Calculated properties

compound, symmetry, case, functional, remark, result, lab value
Al4 Hf1 Ti2, I4/mmm, "point defect In_Al, 1/16 substitution", r²SCAN, -, cell length a 6.682 angstrom; cell length c 5.379 angstrom; average of the 9 shortest interatomic distances from the doping site 2.832 angstrom; volumetric strain based on volume per atom 1.282 %, -
Cd1 F2 (110) surface, P42/mnm, t_film = 18.1 Å, PBEsol, -, E_vac − E_CBM 5.6 eV, "Cd1 F2 (fluorite, Fm-3m): electron affinity 4 eV (single crystal, photoemission yield)"
Mn2IrAl, F-43m, "(110) surface, 4.1 Å film", HSE06, -, density of states N(E) averaged over approximately E_F ± 0.2 eV 0.389 states/eV per atom; degree of spin polarisation around E_F -33.77 %; largest on-site spin moment 4.393 μB, -
CaNiSi2, -, "(11-20) film, about 8 Å thick (on the ordered crystal's own axes), with Sr for the outermost Ca", r²SCAN, -, workfunction 3.2 eV, -
kieserite-type H2MnSeO5, -, "point defect Bi_Mn, 1/4 substitution", PBEsol, not the ground state; doubtful: the cell isn't fully relaxed, theoretical largest gap near E_F 0.407 eV; theoretical energy separation between the highest filled and lowest empty states 0.000 eV, -
Cu1 In1 Se3 Sr1 (010) surface, P21/m, t_film = 6.1 Å, r2SCAN+D3(BJ)-ATM, -, ionization potential (IP) 4.5 eV, -
Al3 Mn4 Zn1, Im-3m, -, PBEsol, -, magnetic moment 1.0 μ_B/atom, -
hcp Sn (0001) surface, -, t_film = 21.3 Å, HSE12, -, density of states N(E) averaged over approximately E_F ± 0.2 eV 0.486 states/eV per atom, -
Bi1 Ca1 Pd1, -, "(110) thin film, thickness ≈ 7 Å", WC, doubtful, density of states N(E) averaged over approximately E_F ± 0.2 eV 0.734 states/eV per atom, -
AuBe5-type HfNi5, -, -, PBEsol+DMFT, -, maximum PM-phase persistent d-shell moment 0.368 μB; largest equal-time local magnetic moment of any d shell 1.036 μB; quasiparticle mass enhancement 1.804, -
C1 Cr1 Hf1 N1, Cm, "point defect Mn_Cr, 1/8 substitution", HISS, -, theoretical energy separation between the highest filled and lowest empty states 0.000 eV; largest on-site spin moment 3.682 μB, -
In1 Pd1, Pm-3m, "point defect Cr_Pd, 1/16 substitution", PBEsol, -, density of states N(E) averaged over approximately E_F ± 0.4 eV 0.389 states/eV per atom; degree of spin polarisation around E_F -6.64 %; largest on-site spin moment 3.436 μB, -
I2 Se2 Zr1, C2/m, "atomically thin sheet, N = 4 layers", HSE06+D3, -, theoretical minimum vertical band gap 2.055 eV, -
La5Zn2Te, I4/mcm, "neutral Zn vacancy, 32-atom cell, from the pure elements", HSE06, doubtful: it includes the strain energy of another functional's geometry, ΔE_f 1.3 eV, -
Co3Pd, I4/mmm, "(100) surface, 7.2 Å film", TM, -, workfunction 4.7 eV, -
Ir1 Pt1 Sn4, P4/mmm, -, BLYP, doubtful: it includes the strain energy of another functional's geometry, formation enthalpy -0.1 eV atom⁻¹, -
Ga1 Ge1 Pt1, F-43m, "point defect Ge_Pt^0, 24 atoms per supercell", r²SCAN, -, average outward breathing displacement of the defect's nearest neighbours 0.106 angstrom; maximum atomic displacement in the host lattice 0.132 angstrom, -
Zr2Zn2GaAl, -, "(11-20) film, about 8 Å thick", PBEsol, -, workfunction 4.5 eV, -
CaMnCl6, C2, "sheet, 2 layers", HSE06, -, E_vac − E_CBM 6.4 eV, -
C6 Ta5 Zr1, Cmmm, -, PBEsol, -, formation enthalpy -0.7 eV atom⁻¹, -
Au1 In1 Ni1 Sn1, P3m1, "point defect V_Ni^0 (next to 2 Au and 6 Sn), 36 atoms per supercell", HSE06, -, density of states N(E) averaged over approximately E_F ± 0.4 eV 0.393 states/eV per atom, -
CaFeIrP2, I-4m2, "neutral Ir vacancy, 25-atom cell", HISS, -, density of states N(E) averaged over approximately E_F ± 0.4 eV 0.245 states/eV per atom, -
Al1 Ga2 Sr1, Pnma, "point defect Si_Al, 1/8 substitution", PBEsol, -, density of states N(E) averaged over approximately E_F ± 0.4 eV 0.306 states/eV per atom, -
Ir1 Sc1 Ti1, P-62m, -, HSE06, -, theoretical band-gap energy 0.0 eV, -
As1 Ba2 Bi1 Cd1 (110) surface, Cmc21, t_film = 4.6 Å, HSE06, -, avg. NN distance r_NN 2.865 angstrom; film thickness measured between the outermost atomic centers 4.293 angstrom; minimum atomic pair distance r_min 2.596 angstrom, -
Bi1 I2 O2 Y1, P4mm, "atomically thin sheet, number of layers: 1", MACE-MPA-0+D3(BJ) (machine-learned potential), -, cleaving energy 0.3 J m⁻², -
Zr3Ta2C5, -, "(100) film, about 14 Å thick ({211} on the underlying cubic axes), with Al for the outermost Ta", PBEsol, -, theoretical band-gap energy 0.0 eV, -
Np1 O1 Se1, P4/nmm, "point defect V_Np^0, 24 atoms per supercell", HSE06, -, M_tot per cell 17.18 μB; largest on-site spin moment 2.557 μB, -
Fe8 S4 Se3 Te1, I4mm, -, r2SCAN-L, doubtful: it includes the strain energy of another functional's geometry, ΔH_mix relative to Fe2SSe (P4mm) and Fe2STe (P4mm) 0.749 meV per atom, -
ordered SnS1.2Se0.8, C2/m, -, HSE06+D3, "doubtful: the k-points may have missed a band edge, or a crossing of bands", theoretical band-gap energy 1.8 eV, "SnS1.2Se0.8 (alloy, P-3m1): band gap 1.71 eV (300 K, piezoreflectance)"
V2AlC MAX phase, P63/mmc, "point defect W_V, 1/16 substitution", HSE06, -, energy of substitution 1.0 eV, -
Cu1 Mg1 P1 (11-20) surface, P63mc, t_film = 11.8 Å, sX-LDA, -, E_vac − E_CBM 3.2 eV, -